Computed values

rhombohedral AlGaSnI6 (R3) by rVV10 (remark: without LO-TO splitting) => top optical phonon 348 cm-1
rhombohedral Zn2Ga2O5 (R3m), -3% biaxial strain in the (10-10) plane by MACE-MPA-0 (machine-learned potential) (remark: without LO-TO splitting) => top optical phonon 630 cm-1
tetragonal BeZnGe2As4 (I-4), +6.75% shear strain between [100] and [001] by HSE06 (remark: without LO-TO splitting) => top optical phonon 535 cm-1
tetragonal In2Al2NAs3 (P-4m2) by HSE06 (remark: without LO-TO splitting) => top optical phonon 443 cm-1
orthorhombic Ca2Ag2Al (Immm) by LDA (remark: without LO-TO splitting) => top optical phonon 275 cm-1
tetragonal Ga2GeSe (I-42d), at 6 GPa by PBEsol (remark: without LO-TO splitting) => top optical phonon 317 cm-1
CdIn2Se4 (I4/m) by PBEsol+D3(BJ) (remark: without LO-TO splitting) => top optical phonon 248 cm-1
Pb2LaS3 (P-3m1) by PET-OMat-S (machine-learned potential) (remark: without LO-TO splitting) => top optical phonon 201 cm-1
tetragonal caesium tellurate (Cs2TeO4) (I4/mmm), on the lattice of Rb2TeO4 by r2SCAN (remark: without LO-TO splitting) => top optical phonon 790 cm-1
monoclinic Mg3ZnSeTe3 (Cm), +1.5% biaxial strain in the (100) plane, other dimensions held by r2SCAN (remark: without LO-TO splitting) => top optical phonon 279 cm-1
orthorhombic SnZn3Se2Te2 (Amm2) by LDA (remark: without LO-TO splitting) => top optical phonon 230 cm-1
monoclinic La4S2TeSeH4 (C2/m), +0.8% biaxial strain in the (001) plane by PBEsol (remark: without LO-TO splitting) => top optical phonon 1079 cm-1
MgHfAg4 (Cmmm) by PBEsol (remark: without LO-TO splitting) => top optical phonon 237 cm-1
rhombohedral ZnBiAsSe (R3m), on the lattice of ZnInAsSe by r2SCAN (remark: without LO-TO splitting) => top optical phonon 253 cm-1
cubic TlTaF6 (Fm-3m) by SevenNet-l3i5 (machine-learned potential) (remark: without LO-TO splitting) => top optical phonon 674 cm-1
tetragonal BaFe2Se4 (I4/m) by MACE-MPA-0 (machine-learned potential) (remark: not the ground state; without LO-TO splitting) => top optical phonon 351 cm-1
monoclinic Cu2ZnSiSeSTe2 (Cm) by r2SCAN (remark: without LO-TO splitting) => top optical phonon 420 cm-1
triclinic SAt (P-1) by r²SCAN+D3(BJ) (remark: without LO-TO splitting) => top optical phonon 462 cm-1
BeHg3TeS3 (R3m) by HSE06 (remark: without LO-TO splitting) => top optical phonon 499 cm-1
rhombohedral vanadium(IV) sulfide (VS2) (R-3m), -1.6% biaxial strain in the (0001) plane by HSE06+D3(BJ) (remark: without LO-TO splitting) => top optical phonon 517 cm-1; vs observed: unstrained VS2 (P-3m1): highest zone-centre phonon 390 cm⁻¹ (powder, 5 K, far-infrared absorption in a CsI pellet)
rhombohedral BeCuP (R-3m) by r2SCAN (remark: without LO-TO splitting) => top optical phonon 464 cm-1
Nb3Ge2Sn (P3m1) by PET-OMat-S (machine-learned potential) (remark: without LO-TO splitting) => top optical phonon 254 cm-1
tetragonal MoIrNiZn (I-4m2) by PBEsol (remark: without LO-TO splitting) => top optical phonon 244 cm-1
tetragonal Ta2NbPt (P4/mmm) by PBEsol (remark: without LO-TO splitting) => top optical phonon 222 cm-1
TaPd2Ni (P4/mmm), -1.2% biaxial strain in the (001) plane by PET-OMat-S (machine-learned potential) (remark: without LO-TO splitting) => top optical phonon 220 cm-1
rhombohedral VPbO2 (R-3m), +2% uniaxial strain along [1-100] by r2SCAN (remark: without LO-TO splitting) => top optical phonon 520 cm-1
ferroelectric lithium metaniobate, +2% biaxial strain in the (0001) plane, other dimensions held by r2SCAN (remark: without LO-TO splitting) => top optical phonon 878 cm-1; vs observed: unstrained LiNbO3 (R-3): highest zone-centre phonon 738 cm⁻¹ (powder, Raman scattering)
NaAsTe2 (R3m) by PBEsol (remark: without LO-TO splitting) => top optical phonon 196 cm-1
orthorhombic Sb2Te5 (Fdd2), on the lattice of As2Te5 by PBEsol (remark: without LO-TO splitting) => top optical phonon 183 cm-1
rhombohedral CaLa2Ru (R-3m) by HSE06 (remark: without LO-TO splitting) => top optical phonon 137 cm-1
Ga5N4As (I-4m2) by PBEsol (remark: without LO-TO splitting) => top optical phonon 614 cm-1
ZrIrBi (F-43m) by r2SCAN (remark: without LO-TO splitting) => top optical phonon 182 cm-1